crystal, space group, case, theory, remark, result, lab value
monoclinic CsKAuP, P2_1/m, at a pressure of 1 GPa, PET-OMAD-S (machine-learned potential), -, V/N 29.0 Å^3/atom, -
rhombohedral GaBiTe2, R-3m, -, WC, -, V/N 30.3 Å^3/atom, -
tetragonal Sr2PtH4, I4/mmm, -, HSE06, -, formation energy per atom -0.67 eV per atom, -
rhombohedral In2O3, R3m, -, r2SCAN, -, V/N 13.5 Å^3/atom, In2O3 (R-3c): volume 12.61 Å³/atom (diffraction)
orthorhombic CrMo2Os6Si3, Immm, -, HSE06, -, calculated VBM–CBM gap 0.00 eV, -
rhombohedral Cu3Si2, R-3m, -, r2SCAN, without LO-TO splitting, top zone-centre optical mode 342 cm-1, -
Ga3Al2PAs4, R3m, on the lattice of In3Al2PAs4, PET-MAD-S 1.6 (machine-learned potential), -, lowest optical phonon frequency at Γ (imaginary shown as negative) 47.81 cm-1, -
tetragonal BaMn2Sb2, I4/mmm, uniaxial strain ∥ [100]: +2%, PBEsol, not the ground state; without LO-TO splitting, top zone-centre optical mode 212 cm-1, -
Mg3ZnO4, Cmmm, +2% biaxial strain in the (001) plane, HSE06, -, calculated minimum direct energy gap 5.087 eV, -
monoclinic Al2B2SbAs3, Cm, -, MACE-MPA-0 (machine-learned potential), -, Hill-averaged shear modulus G_H 32.11 GPa; Hill Young's modulus E_H 84.51 GPa; VRH Poisson's ratio 0.316; estimated Vickers hardness (empirical correlation) 4.848 GPa; longitudinal sound velocity v_l (polycrystalline) 5.181 km s⁻¹; polycrystalline transverse sound velocity 2.687 km s⁻¹, -
cubic SiN2, Pa-3, "+1.5% strain along [110], no Poisson relaxation", r²SCAN+D3(BJ), -, calculated minimum direct energy gap 6.196 eV, -
tetragonal GaAl2N3, I-4m2, -, r2SCAN, -, "lowest optical phonon frequency at Γ (imaginary shown as negative) 214.7 cm-1; κ_l,avg (300 K) 133.1 W/mK; lattice thermal conductivity κ_⊥ (normal to c) at 300 K 156.0 W/mK; Tr(κ_L)/3 at 300 K with zero isotopic mass variance 139.8 W/mK", -
monoclinic ScInAu2O6, P2/m, -, HSE06, -, calculated VBM–CBM gap 2.05 eV, -
monoclinic Pb4AsI5, C2/m, -, r2SCAN, -, lowest optical phonon frequency at Γ (imaginary shown as negative) 17.93 cm-1, -
tetragonal VTiSi, I4/mmm, -, HSE06, -, density of states within about 0.2 eV of the Fermi energy 0.536 states/eV per atom, -
rhombohedral RbWF6, R-3, constrained to the RbCrF6 lattice, HSE06, "doubtful: the cells may be in different spin or electronic states, so their differences needn't come from the stated change", lowest optical phonon frequency at Γ (imaginary shown as negative) 46.80 cm-1, -
rhombohedral BaMgTl2Cl6, R-3, -, GAM, -, Debye temperature (elastic) 144.2 K, -
Sr2PdPtPb6, Amm2, on the lattice of Sr2PdPtSn6, HSE06, -, calculated VBM–CBM gap 0.00 eV, -
tetragonal Ag2Cu2TiSe4, I-42m, -, PBE0, -, bulk modulus K 48 GPa, -
monoclinic KNaTl2O2, Cm, -, HSE06, -, formation energy per atom -0.90 eV per atom, -
trigonal ordered Hf0.75Ti0.25P, P3m1, at a pressure of 5 GPa, PBEsol, -, density of states within about 0.2 eV of the Fermi energy 0.259 states/eV per atom, -
CoSb2-type IrN2, -, "biaxial ε_∥ = -1.2%, (010) plane", r2SCAN, -, V/N 9.0 Å^3/atom, -
monoclinic TaVW2, P2/m, constrained to the TaNbW2 lattice, r2SCAN, -, ρ(300 K) 14.4 micro-ohm cm, -
tetragonal LuMnNO, P4/mmm, -, PBEsol, not the ground state, second-order elastic constant C12 82.14 GPa; second-order elastic constant C13 76.62 GPa; second-order elastic constant C33 430.3 GPa; second-order elastic constant C44 104.5 GPa; largest on-site spin moment 3.881 μB; VRH Poisson's ratio 0.221, -
trigonal CaMg2Sb2, P-3m1, "biaxial ε_∥ = +3%, (0001) plane", LDA, -, calculated minimum direct energy gap 0.815 eV, -
rhombohedral In3Ga2Al2P7, R3m, -, PBEsol, doubtful, static relative permittivity 12.7, -
tetragonal BeAg2SnS4, I-4, -, r2SCAN, -, static relative permittivity 9.5, -
tetragonal NaCuHgSnSe4, I-4, "biaxial ε_∥ = +2.4%, (110) plane", PBEsol, -, lowest optical phonon frequency at Γ (imaginary shown as negative) 32.85 cm-1, -
CsKCa2P2, P4mm, -, r2SCAN, -, V/N 33.4 Å^3/atom, -
tetragonal SrLi2SiTe4, I-42m, "biaxial ε_∥ = +2.4%, (001) plane", PBEsol, -, lowest optical phonon frequency at Γ (imaginary shown as negative) 47.26 cm-1, -
monoclinic Sb3GaSe2S2Te2, Cm, -, r²SCAN+D3(BJ), doubtful, static relative permittivity 48.2, -
tetragonal SrPbP, P4/nmm, -, r2SCAN, -, formation energy per atom -0.84 eV per atom, -